Computed values

At the AM05 level, Mg5Sb (space group Cmmm, orthorhombic) shows a mean density of states in a window of roughly ±0.4 eV centred on EF of 0.402 states/eV per atom. According to vdW-DF-C09, Si replacing C (Si_C) in V4SnC2Se (space group P-6m2, hexagonal) (1 in 8) has a mean density of states in a window of roughly ±0.4 eV centred on EF of 0.717 states/eV per atom. At the DFT-PBEsol level, LaYO3 (space group R-3, rhombohedral) shows a Hill shear modulus of 48.07 GPa, a polycrystalline Young's modulus (Hill) of 127.8 GPa, a C11 of 231.7 GPa, a C12 of 127.1 GPa, a C13 of 84.05 GPa and a C33 of 135.6 GPa. At the DFT-HSE06 level, CuAgIn12Bi2 (space group I4/mmm, tetragonal) (remark: doubtful: the cell and its end members may not have kept one structure) shows an E_mix (ref. AgIn6Bi and CuIn6Bi, both P4/mmm) of -1.402 meV per atom. According to DFT-PBEsol, Ti2RuNiSb2 (space group I-42d, tetragonal) has a CBM effective mass of 0.99 m0. At the HSE06+D3 level, Sr2SnI6 (space group C2/m, monoclinic) shows an average layer-to-layer distance of 7.166 Å. According to r2SCAN+D3(BJ), an isolated sheet of Ga2TeS (space group P63mc, hexagonal) (1 layer) (remark: doubtful) has an electron affinity χ of 3.65 eV. According to TASK, α-UO3 (space group P-3m1, trigonal) has a calculated direct band gap of 2.565 eV. As measured, UO3 (P21) has a band gap of 2.17 eV (experimental value quoted from Idriss). At the DFT-HSE06 level, a neutral I monovacancy (V_I) in HfTiI6 (space group P-31m, trigonal) (24-atom cell) (remark: doubtful: the cells may differ in a second way, such as a distortion that only some of them made, so their differences needn't come from the stated change) shows a total magnetization of the cell of 5 μ_B and a max. atomic spin moment ms of 1.578 μ_B. According to DFT-PBEsol, a (110)-oriented Ti3Se4 surface (space group C2/m, monoclinic) (16.6 Å film) has a WF of 4.49 eV. At the PET-OMAD-S (machine-learned potential) level, AgCu4Zn5 (space group P4/mmm) shows an E_form of -0.10 eV atom⁻¹. At the DFT-HSE06 level, a neutral Ag vacancy in RbAg3Te2 (space group P-3m1) (36-atom cell, from the pure elements) shows a formation energy E_f of 1.15 eV. At the DFT-r2SCAN level, KVCl6 (space group F-43m, cubic) shows an E_form of -1.46 eV atom⁻¹. At the DFT-HSE06 level, Rb replacing Cs (Rb_Cs) in CsCeCuS3 (space group Cmcm, orthorhombic) (16.7% Rb) shows a calculated widest gap in the density of states around EF of 1.904 eV and a calculated highest occupied to lowest unoccupied eigenvalue gap of 1.904 eV. According to SOGGA11, Mg replacing Ag (Mg_Ag) in TiAg2Al9 (space group P4/mmm, tetragonal) (1 in 8) has a mean density of states in a window of roughly ±0.4 eV centred on EF of 0.414 states/eV per atom. According to DFT-HSE06, a (11-20)-oriented CsGaBiH surface (space group P3m1, trigonal) (11.3 Å film) has an electron affinity χ of 2.24 eV.